Calculated properties

K3BP2 (space group C2/c) | r2SCAN+rVV10 | volume 28.3 Å³ per atom; vs experiment: volume 29.20 Å³/atom (diffraction)
ReK2I6 (space group Fm-3m, cubic) | PBE | density 4.50 g/cm³ | energy above competing phases 69 meV/atom | cohesive energy 2.57 eV/atom
TaON (space group Pca21, orthorhombic) | HSE06 | volume 10.3 Å³ per atom; vs experiment: TaON (P21/c): volume 10.76 Å³/atom (diffraction)
MgCaP2Se6 (space group R-3, rhombohedral) | r2SCAN+rVV10 | density 3.93 g/cm³ | cohesive energy 3.59 eV/atom
MnMg2O3 (space group I4/mmm, tetragonal) | r2SCAN+U | largest atomic moment 4.18 μB | magnetisation 0.00 T | lead of parallel spins over the best other order -61 meV per magnetic atom
PdTi6Sb2 (space group P-62m, hexagonal) | r2SCAN | computed band gap 0.00 eV
Ni3CoMg2 (space group P63/mmc, hexagonal) | PBE | formation energy -0.17 eV per atom
CrK2Br4F (space group P4/mmm, tetragonal) | r2SCAN+U | formation energy -1.84 eV per atom